Compound	Symmetry	Case	lab value	Theory	Remark	Maximum atom-resolved spin moment [μB]
BaMnP2Se8	P-3	(10-10) face, 15.8 Å thick film	-	EV93	-	3.211
MgMn5Se6	P-62m	-	-	v2-sregTM	-	4.417
Ca2ScOsO6	P2_1/c	(010) face, 8.4 Å thick film	-	DFT-PBEsol	not the ground state	1.419
vanadium diselenide (VSe2)	P-6m2	2D form, 4 layers thick	-	r²SCAN+rVV10	-	1.121
Cr2TeO6	-	(001)-oriented film, thickness ≈ 9 Å, S substituted for the outermost O	-	DFT-PBEsol	-	2.392
Y3RhO7	C222_1	-	-	DFT-HSE06	-	1.260
WMoVSe6	-	2D form	-	HSEsol	-	1.202
TiVO4	Pmc21	-	-	DFT (LDA)	-	1.071
tavorite-type FeSO4F	C2/c	-	ordered moment 4.32 μB (for Fe, 2 K, neutron powder diffraction)	DFT-PBEsol	not the ground state	3.982
monoclinic wolframite-type copper tungstate	P2/c	(001) face, 5.0 Å thick film	-	DFT-HSE06	not the ground state	0.768
NaLaC2O6	Pmc2_1	B_C center (site 1 of 2), substitution level 1/8	-	DD-r²SCANH	-	0.084
BiTaO4	P-1	Cr substituting for Bi (site 1 of 2), 1 in 4	-	PBE0	doubtful: differences from other cells or methods may come from unequal k-meshes, smearings or other settings	2.623
Sc2CrF8	C2/m	(110) face, 15.3 Å thick film	-	HISS	-	3.335
Na2PbMnBr6	R3	-	-	r²SCAN+rVV10	-	4.610
Tl2MnSnCl6	R-3	(11-20) face, 3.7 Å thick film	-	DFT-r2SCAN	not the ground state; doubtful: the result may have an error that comes from the set-up or the analysis	4.418
Rb3NiO2	-	(100)-oriented film, thickness ≈ 9 Å, Na substituted for the outermost Rb	-	DFT-HSE06	-	0.981
Na2Mn3Cl8	R-3m	-	-	DFT-PBEsol	-	4.331
NiV2F12	P-1	2D form, 2 layers thick	-	LDA+U	-	1.759
Ca3Gd4O9	R3	Lu substituting for Ca (site 2 of 3), 1 in 6	-	DFT-r2SCAN	-	6.935
Rb2VSe5	C2	(001) face, 14.8 Å thick film	-	HISS	not the ground state	1.056
SrCuCo2F8	Cmmm	(010) face, 10.8 Å thick film	-	PBEsol+U	-	2.795
MgMnF4	C2/c	-	-	HISS	-	4.488
Ge2Si	P31m	Mn_Si center, substitution level 1/12	-	MS2	-	3.475
InGaZnO4	R3m	Re substituting for Ga, 1 in 4	-	DFT-HSE06	doubtful: differences from other cells or methods may come from unequal k-meshes, smearings or other settings	2.079